[DFT (r2SCAN)] ordered Hf0.5Zr0.5IrSb (P-4m2): shear modulus = 78 GPa, Young's modulus = 201 GPa
[DFT (r2SCAN)] AlK6O3 (P-1): shear modulus = 4 GPa, Young's modulus = 10 GPa
[DFT (r2SCAN)] BiN2Y3 (P6_3/mmc): shear modulus = 59 GPa, Young's modulus = 151 GPa
[r2SCAN+rVV10] WC-type MoN (P-6m2): shear modulus = 186 GPa, Young's modulus = 479 GPa [measured: MoN (P63mc): shear modulus 190 GPa (ultrasonic sound velocities)]
[r2SCAN+rVV10] Cd2HgS2Se (Imm2): shear modulus = 15 GPa, Young's modulus = 41 GPa
[DFT (r2SCAN)] BiGaO3 (Pmc21): shear modulus = 57 GPa, Young's modulus = 145 GPa
[r2SCAN+U] Nb2O4V (Pbcn): shear modulus = 117 GPa, Young's modulus = 288 GPa
[DFT (r2SCAN)] TiTaC2 (I41/amd): shear modulus = 225 GPa, Young's modulus = 542 GPa
[DFT (r2SCAN)] BiIr3Sb2TiZr2 (I-4m2): shear modulus = 67 GPa, Young's modulus = 176 GPa
[DFT (r2SCAN)] GeSn2Te3 (P3_1): shear modulus = 20 GPa, Young's modulus = 50 GPa
[DFT (r2SCAN)] CuPd5Zn3 (I4mm): shear modulus = 56 GPa, Young's modulus = 150 GPa
[DFT (r2SCAN)] GaGe6Ni11O24 (P-3m1): shear modulus = 80 GPa, Young's modulus = 212 GPa
[DFT (r2SCAN)] B9C2N9 (R3m): shear modulus = 413 GPa, Young's modulus = 920 GPa
[DFT (r2SCAN)] Hf2InB2 (P-6m2): shear modulus = 118 GPa, Young's modulus = 283 GPa
[DFT (r2SCAN)] AlF7Mg2 (P-1): shear modulus = 49 GPa, Young's modulus = 123 GPa
[DFT (r2SCAN)] ScWN3 (R-3): shear modulus = 97 GPa, Young's modulus = 254 GPa
[DFT (r2SCAN)] Cu3Al (Pmmn): shear modulus = 53 GPa, Young's modulus = 143 GPa [measured: Cu3Al (bcc, Im-3m): Young's modulus 81.4 GPa (polycrystal, 873 K)]
[DFT (r2SCAN)] Ru4Si3Zn (P-4m2): shear modulus = 120 GPa, Young's modulus = 313 GPa
[r2SCAN+rVV10] AlN2Ti (R-3m): shear modulus = 212 GPa, Young's modulus = 510 GPa [measured: Ti0.5Al0.5N (alloy): Young's modulus 450 GPa (film, sputtered coating, approximate value, residual stress -1.5 GPa)]
[DFT-PBEsol] CsGePt2Sn (I4mm): shear modulus = 25 GPa, Young's modulus = 62 GPa
[DFT (r2SCAN)] Ca2Hf2N3O (R-3m): shear modulus = 139 GPa, Young's modulus = 332 GPa
[r2SCAN+rVV10] Cs2CdGeO4 (Pca21): shear modulus = 19 GPa, Young's modulus = 51 GPa
[DFT (r2SCAN)] IInSb2Se4 (C2/m): shear modulus = 6 GPa, Young's modulus = 16 GPa
[r2SCAN+rVV10] NbSiTe (P4/nmm): shear modulus = 36 GPa, Young's modulus = 90 GPa
[r2SCAN+U] copper(II) gallate (I4_1/amd): shear modulus = 76 GPa, Young's modulus = 201 GPa
[DFT (r2SCAN)] Li4Al2Ti5Nb4O25 (Cmc21): shear modulus = 67 GPa, Young's modulus = 174 GPa
[DFT (r2SCAN)] barium manganese arsenide (I4/mmm): shear modulus = 30 GPa, Young's modulus = 74 GPa
[r2SCAN+U] sodium trititanate (P2_1/m): shear modulus = 46 GPa, Young's modulus = 120 GPa
[DFT (r2SCAN)] BaHRhSi (P4/nmm): shear modulus = 35 GPa, Young's modulus = 89 GPa
[DFT (r2SCAN)] Ag3Cl2S2Y (R-3m): shear modulus = 16 GPa, Young's modulus = 44 GPa
[DFT (r2SCAN)] LiNa2Nb2O6Ta (R3m): shear modulus = 93 GPa, Young's modulus = 235 GPa
[DFT (r2SCAN)] SbScTe3 (R3m): shear modulus = 17 GPa, Young's modulus = 41 GPa